Simulation summary

Crystal  Space group  System  Theory  Remark  Result  measured
Cs₅Ba₄Nb₄O₁₆  Cmcm  -  r2SCAN+rVV10  -  crystallographic density D_x 5.30 g/cm³; E_compound − E_competing phases 38 meV/atom; cohesive energy 5.75 eV atom⁻¹; N(E_F) 0.06 per eV per atom  -
BiCuOTe  P4/nmm  -  HSE06  -  calculated direct gap E_g^dir 0.77 eV; calculated band gap in the presence of spin-orbit coupling 0.25 eV; crystallographic density D_x 8.88 g/cm³; E_compound − E_competing phases 7 meV/atom  band gap = 0.4 eV (optical measurement)
Cu2Te2Se  P-1  (100) surface  r2SCAN  perhaps lowered by a distortion  E_surf 0.20 J/m2  -
GaClF₂  P1̄  -  HSE06+D3  -  calculated band gap 4.63 eV  -
KBiSe₂  C2/c  -  G0W0 from r2SCAN (with r2SCAN's spin-orbit coupling added)  -  calculated lowest direct G₀W₀ quasiparticle gap including SOC 1.95 eV; calculated E_g,dir − E_g (G0W0+SOC) 0.00 eV  -
Ba2La3Al2O9  I4/mmm  -  r2SCAN  -  incompressibility 122 GPa  -
ordered In₀.₅Al₁.₅O₃  R3  -  r2SCAN  -  crystallographic density D_x 5.14 g/cm³; E_compound − E_competing phases 62 meV/atom; cohesive energy 5.90 eV atom⁻¹  -
Pd₆In₂B  Fm3̄m  -  r2SCAN  -  E_f -0.53 eV atom⁻¹  -
CsPd₁₅BS₂  P1  -  r2SCAN  -  incompressibility 70 GPa  -
CaMg2MoO6  R3  -  HSE06  -  calculated band gap 3.89 eV  -
Ga(OH)2Cl  P21/c  -  derived from HSE06, and from the study of self-trapping (r2SCAN+rVV10, with the carrier's self-interaction removed), with any spin-orbit correction  -  calculated E_g (incl. any SOC shift) − STH level depth 2.64 eV  -
LiOsO₄  Cmmm  -  r2SCAN  -  maximum atomic magnetic moment μ_max 0.36 μB; spontaneous magnetization 0.00 T; energetic preference for ferromagnetism over the lowest-lying alternative ordering -59 meV per magnetic atom  -
Nb₂VO₃  P4/mmm  -  r2SCAN  -  E_f -2.20 eV atom⁻¹  -
Ni₁₀Ir₅OsTe₃₂  C2  (001)-oriented surface  the study of adsorption in HSE06+D4 (starting from r2SCAN's structures)  -  energy of adsorption of hydrogen from D4-corrected HSE06 -0.07 eV; energy of adsorption of sulfur from D4-corrected HSE06 0.30 eV; ΔE_H* − ΔE_S* at the HSE06-D4 level -0.37 eV  -
La₂Cd₂PdO₇  C2  -  HSE06  -  calculated band gap 2.82 eV  -
YAu₂  I4/mmm  -  r2SCAN  -  magnetic moment per atom 0.00 μB per atom  -
ordered Ge₀.₇₅Si₀.₂₅O₂  P2₁/c  -  r2SCAN  -  r2SCAN high-frequency relative permittivity 3.80  -
Ta₂O₅  I4/m  (103)-oriented surface  r2SCAN  -  E_surf 1.04 J/m2  -
Ca₇NdAl₄Ta₄O₂₄  P1  -  r2SCAN+U  -  V/N 11.2 Å3/atom  -
MgBeSi₂P₄  I4̄  Al_{P} defect  the study of a defect (r2SCAN, against HSE06's band edges)  -  defect formation energy for a midgap Fermi level, minimized over the allowed atomic chemical potentials 2.99 eV  -
MoSn₁₅Ge₁₆Si₃₂  P4̄  -  r2SCAN  -  incompressibility 73 GPa  -
Rb₂Ir₃O₈  R3̄m  -  r2SCAN  the magnetic order is undecided  maximum atomic magnetic moment μ_max 0.39 μB; spontaneous magnetization 0.00 T; modulus of the electron spin polarization P(E_F) 0.00 %; energetic preference for ferromagnetism over the lowest-lying alternative ordering -1 meV per magnetic atom  -
MnFe₅Al₂  P4̄m2  -  r2SCAN  -  calculated band gap 0.00 eV  -
CsGa₄O(OH)₃F₈  Cm  (111̄)-oriented surface  r2SCAN  -  E_surf 0.59 J/m2  -